Task: estimate the HSE06 result for orthorhombic Cu₂BaSe₂.
Answer: calculated minimum direct band gap 1.73 eV
Experiment gives it a band gap of 1.8 eV (powder, 295 K, diffuse reflectance).

Task: estimate the r2SCAN result for Mg2NiScPO3 (P4/nmm).
Answer: ΔE_f -2.1 eV per atom

Task: estimate the RPBE result for the (100) surface of LaIrO4 (P21/c).
Answer: ΔE_O (RPBE) 2.78 eV

Q: What does r²SCAN+rVV10 give for SnNiS (No. 198)?
A: The shear modulus μ is 67 GPa and the modulus of elasticity is 167 GPa.

Task: estimate the r2SCAN result for WCa₂O₅ (No. 14).
Answer: E_f(V_O) at the surface 4.70 eV

Q: What does r2SCAN give for GaZnDy (No. 194)?
A: The ΔE_f is -0.7 eV per atom.

Q: What does a hydrogen-like model (on r²SCAN+rVV10's band mass) give for interstitial Al in Cd2Sn2Sb3As (C2) (remark: a hydrogen-like estimate)?
A: The donor level below the CBM is 0.00 eV and the trap depth of the deepest defect level, relative to the nearest band edge is 0.00 eV.

Q: What does r2SCAN give for a Ga₄Mg₂Nd(001) slab (No. 71)?
A: The surface energy per unit area is 0.8 J/m2.

Q: What does r²SCANh give for Ga₁₆Cu₁₅AgTe₁₆S₁₆ (No. 1)?
A: The ΔE_f is -0.5 eV per atom.

Q: What does r²SCAN+U give for FeCaSiO₄ (No. 62)?
A: The bulk modulus B is 115 GPa.

Q: What does r²SCAN+rVV10 give for lanthanum stannate (No. 14)?
A: The bulk modulus B is 48 GPa.
Experimentally, La2Sn2O7 (Fd-3m) has a bulk modulus of 183 GPa (powder, synchrotron XRD in diamond anvil cell).

Task: estimate the r2SCAN result for MgIrGa (I212121).
Answer: calculated band-gap energy 0.0 eV

Q: What does r²SCAN+rVV10 give for suredaite (SnPbS₃)?
A: The ρ_calc is 5.90 g/cm3 and the crystal binding energy relative to isolated atoms is 3.73 eV per atom.
Measurements on it find a density of 5.96 g/cm³ (orthorhombic).

Task: estimate the r²SCAN+rVV10 result for ZrSr₃O₅ (No. 140).
Answer: ΔE_f -3.2 eV per atom

Q: What does r2SCAN give for the (11-20) surface of SrNi3Ge2 (P63/mmc) (no spin)?
A: The E_vac − E_F is 3.7 eV.

Task: estimate the DD-RSH-CAM with spin-orbit coupling result for barium tetragermanate-type BaSi₄O₉ (No. 150).
Answer: calculated band-gap energy 8.7 eV

Task: estimate the r²SCAN+rVV10 result for Zn₄KAs₂P (No. 123).
Answer: ρ_calc 4.85 g/cm3, energy relative to competing phases 12 meV atom⁻¹ and crystal binding energy relative to isolated atoms 2.55 eV per atom

Task: estimate the G0W0 with spin-orbit coupling result for KGe₂N₃ (No. 36).
Answer: calculated band-gap energy 3.6 eV

Task: estimate the r2SCAN result for V4Ga2CN (P-3m1).
Answer: bulk modulus B 192 GPa

Q: What does r2SCAN give for Ti₆N₅ (No. 12)?
A: The shear modulus μ is 161 GPa and the modulus of elasticity is 397 GPa.

Q: What does r2SCAN give for double perovskite MoNiBa₂O₆ (No. 225)?
A: The shear modulus μ is 76 GPa and the modulus of elasticity is 194 GPa.

Q: What does r²SCAN+rVV10 give for RhAu7 (Fm-3m)?
A: The shear modulus μ is 20 GPa and the modulus of elasticity is 59 GPa.

Q: What does r2SCAN give for the (100) surface of Ta3Ru5B2 (P4/mbm)?
A: The surface energy per unit area is 3.1 J/m2.

Task: estimate the HSE06 result for Ba2DyV3O11 (P21/c) (remark: 4f levels left out).
Answer: calculated band-gap energy 5.1 eV